DFT results

In the lab, CdS (F-43m) shows a = 5.818 Å and a density of 4.82 g/cm³ (cubic). DFT (PBEsol) gives cubic CdS (F-43m) a lattice constant a of 5.833 Å, a density of 4.836 g/cm³, a mean distance to the nearest neighbour of 2.526 Å, a shortest distance from S to its first shell of neighbours of 2.526 Å and a longest distance from S to its first shell of neighbours of 2.526 Å.

rev-vdW-DF2 gives Cd2SeS (P-4m2) a bulk modulus of 51 GPa.

r2SCAN meta-GGA predicts that TaSiC2 (P63mc) has a volume of 12.3 Å³/atom.

PBE+U gives Ba3Ni2O5F2 (I4/mmm) a formation energy of -2.48 eV/atom.

DFT (PBEsol) predicts that GeSi2O6 (C222) (uniaxial strain ε = +2% along [001]) has a lattice constant a of 5.106 Å, a lattice constant b of 8.955 Å, a lattice constant c of 5.780 Å, a density of 2.825 g/cm³, a mean distance to the nearest neighbour of 1.632 Å and a shortest distance from O to its first shell of neighbours of 1.616 Å.

PET-MAD-S 1.6 (machine-learned potential) gives tetragonal PbTiO3 (P4mm) (-1% uniaxial strain along [001]) an energy relative to the unstrained cell of 0.054 meV/atom and a uniaxial stress, positive in tension of -0.171 GPa.

HSE06@PBE gives Cd2Zn2S3Se (P3m1) a calculated smallest direct gap of 1.652 eV.

DFT (PBEsol) gives SrNiOTe (Cmcm) a density of states within about 0.2 eV of the Fermi level of 0.374 states/eV per atom.